Simulation summary

Sc2CH2 in P-3m1 by DFT-HSE06 => calculated band gap 0.00 eV
Sn2AsTe in R-3m by HISS => calculated band gap 0.00 eV
Y3C2 in C2/m by HISS => calculated band gap 0.00 eV
P1 Rh1 Zr1 in F-43m by mBJ => calculated band gap 1.44 eV
B1 Ga2 P3 in Cmc21, +0.75% axial strain in the [010] direction by DFT-HSE06 => calculated band gap 1.78 eV
Cs1 I3 Li2 in P-4m2, at 4 gigapascals by DD-RSH-CAM+SOC => calculated band gap 5.77 eV
Au3 F2 S1 in Immm, +2.4% axial strain in the [100] direction by HSE06+D3(BJ) => calculated band gap 0.00 eV
Ba2AlTaO6 (barium aluminum tantalate) in P4/mmm by DFT-PBEsol => calculated band gap 0.88 eV
ordered Sn0.5Si0.5S2 in I-4 by DFT-HSE06 => calculated band gap 3.43 eV
Au4 Hf1 Mn1 in P4/mmm by DFT-HSE06 => calculated band gap 0.00 eV
Cd2 S2 Se2 Ti1 in Fmm2, in the Cd2SnSe2S2 lattice by TASK => calculated band gap 1.78 eV
N1 Sb1 Te1 in P21/c, +3% (001) biaxial strain, out-of-plane dimension fixed by HSE06+D3(BJ) (remark: doubtful: the cell isn't fully relaxed) => calculated band gap 1.27 eV
Ge5 Si1 in P3m1, -0.8% axial strain in the [0001] direction by GLLB-SC => calculated band gap 0.55 eV
Be1 Se4 Zn3 in P-43m by DFT-r2SCAN => calculated band gap 2.48 eV
Al1 Co3 V2 in P4/mmm by HISS => calculated band gap 0.00 eV
K1 Rh1 Se2 in R3m, biaxially strained by -1.5% in the (0001) plane by PBEsol+DMFT => calculated band gap 1.26 eV
LiO (dilithium peroxide) in P-6m2 by DFT-HSE06 => calculated band gap 4.17 eV [experiment: LiO (P63/mmc): optical gap = 3.0 eV (powder, 295 K, UV/Vis diffuse reflectance)]
Ca1 F1 H2 Rb1 in P4/mmm by DSH => calculated band gap 6.17 eV
Fr2BaPbF6 in R3 by B3LYP+SOC => calculated band gap 6.01 eV
Pd3TeS3Se2 in Cm, on the lattice of Pt3TeS3Se2 by HSE06+D3(BJ) => calculated band gap 0.00 eV
Ag1 As1 Ga2 S2 in I-4m2 by DFT-HSE06 => calculated band gap 1.20 eV
ordered AlAs0.8Sb0.2 in Imm2 by DFT (LDA) => calculated band gap 0.79 eV
TaZr2TiN4 in Pmm2 by PBEsol+DMFT => calculated band gap 0.00 eV
W4Mo in C2/m by vdW-DF-C09 => calculated band gap 0.00 eV